Calculated properties

ordered Hf<sub>0.5</sub>Ti<sub>0.5</sub>Cl<sub>4</sub> (P2), +3% uniaxial strain along [001] by PBE+D3(BJ) => lattice constant a 6.080 Å, lattice constant b 7.288 Å, lattice constant c 6.420 Å, density 3.164 g/cm³, mean distance to the nearest neighbour 2.322 Å, shortest distance from Cl to its first shell of neighbours 2.182 Å
Ni4GeSi3 (R3), -3% biaxial strain in the (0001) plane by DFT-PBE => lattice constant a 6.241 Å, lattice constant c 8.321 Å, density 6.952 g/cm³, mean distance to the nearest neighbour 2.353 Å, shortest distance from Ge to its first shell of neighbours 2.447 Å, longest distance from Ge to its first shell of neighbours 2.552 Å
MoAl5 (P6322), -1% uniaxial strain along [0001] by DFT-r2SCAN => lattice constant a 4.879 Å, lattice constant c 8.737 Å, density 4.257 g/cm³, mean distance to the nearest neighbour 2.721 Å, shortest distance from Mo to its first shell of neighbours 2.718 Å, longest distance from Mo to its first shell of neighbours 2.817 Å; vs measured: unstrained MoAl5 (P6322): a = 4.912, c = 8.86 Å (diffraction); unstrained MoAl5 (phase not stated): density 3.981 g/cm³ (X-ray)
MnS<sub>2</sub> (manganese disulphide) (Pa-3), -0.75% uniaxial strain along [111] by DFT-PBEsol => lattice constant a 5.431 Å, density 4.936 g/cm³, mean distance to the nearest neighbour 2.251 Å, shortest distance from Mn to its first shell of neighbours 2.256 Å, longest distance from Mn to its first shell of neighbours 2.268 Å, mean transverse strain 0.217 %; vs measured: unstrained MnS2 (hauerite, Pa-3): density 3.5 g/cm³ (specific gravity of natural mineral)
Co<sub>2</sub>Ni<sub>3</sub>Cu<sub>2</sub> intermetallic (R3m), -2% biaxial strain in the (0001) plane by DFT-PBE => lattice constant a 2.451 Å, lattice constant c 43.84 Å, density 9.197 g/cm³, mean distance to the nearest neighbour 2.451 Å, shortest distance from Cu to its first shell of neighbours 2.451 Å, longest distance from Cu to its first shell of neighbours 2.585 Å
Ba2EuGa2Al3 (P63/mmc) by PBE+U => lattice constant a 5.872 Å, lattice constant c 14.81 Å
Mo<sub>3</sub>Ru<sub>5</sub> intermetallic (Pmm2) by DFT-r2SCAN => lattice constant a 2.765 Å, lattice constant b 8.754 Å, lattice constant c 4.734 Å, density 11.49 g/cm³, mean distance to the nearest neighbour 2.679 Å, shortest distance from Mo to its first shell of neighbours 2.672 Å
MgHfSi<sub>2</sub>O<sub>7</sub> (C2), -1.2% biaxial strain in the (010) plane by DFT-PBE => lattice constant a 6.500 Å, lattice constant b 8.605 Å, lattice constant c 4.704 Å, density 4.819 g/cm³, mean distance to the nearest neighbour 1.714 Å, shortest distance from Hf to its first shell of neighbours 2.054 Å
SiO2 (C2) by DFT-PBEsol => lattice constant a 7.631 Å, lattice constant b 12.01 Å, lattice constant c 4.938 Å, density 1.927 g/cm³, mean distance to the nearest neighbour 1.622 Å, β of the conventional cell 113.8 °; vs measured: SiO2 (α-tridymite): density 2.27 g/cm³ (298 K)
cubic perovskite BaNbO<sub>3</sub> (Pm-3m) by DFT-r2SCAN => lattice constant a 4.099 Å, density 6.707 g/cm³, mean distance to the nearest neighbour 2.219 Å; vs measured: a = 4.093 Å (perovskite, second of two samples, powder diffraction)
CrN (chromium(III) nitride) (I4/mmm), +0.5% biaxial strain in the (001) plane by DFT-PBEsol => lattice constant a 2.899 Å, lattice constant c 4.054 Å, density 6.436 g/cm³, mean distance to the nearest neighbour 2.027 Å, shortest distance from Cr to its first shell of neighbours 2.027 Å, longest distance from Cr to its first shell of neighbours 2.050 Å; vs measured: unstrained CrN (fcc, Fm-3m): density 6.12 g/cm³
GeBi<sub>2</sub>Te<sub>4</sub> (R-3m) by rVV10 => lattice constant a 4.431 Å, lattice constant c 41.89 Å, density 6.999 g/cm³, mean distance to the nearest neighbour 3.091 Å; vs measured: a = 4.324, c = 41.38 Å (hexagonal), density 7.512 g/cm³ (trigonal, X-ray density)
Mo4Mn2B (Fd-3m) by DFT-PBE => lattice constant a 11.45 Å
Ti2PtPdSi2 (Pmn21), +2.4% uniaxial strain along [001] by DFT-r2SCAN => lattice constant a 3.750 Å, lattice constant b 6.317 Å, lattice constant c 7.543 Å, density 8.428 g/cm³, mean distance to the nearest neighbour 2.495 Å, shortest distance from Ti to its first shell of neighbours 2.632 Å
ordered Sn<sub>0.125</sub>Ge<sub>0.875</sub> (Pmm2) by DFT-r2SCAN => lattice constant a 4.089 Å, lattice constant b 8.191 Å, lattice constant c 5.792 Å, density 5.367 g/cm³, mean distance to the nearest neighbour 2.480 Å
NbSiC2 (P63mc), at 16 GPa by DFT-PBE => lattice constant a 3.149 Å, lattice constant c 10.76 Å, density 5.211 g/cm³, mean distance to the nearest neighbour 1.917 Å, shortest distance from Nb to its first shell of neighbours 2.013 Å, longest distance from Nb to its first shell of neighbours 2.149 Å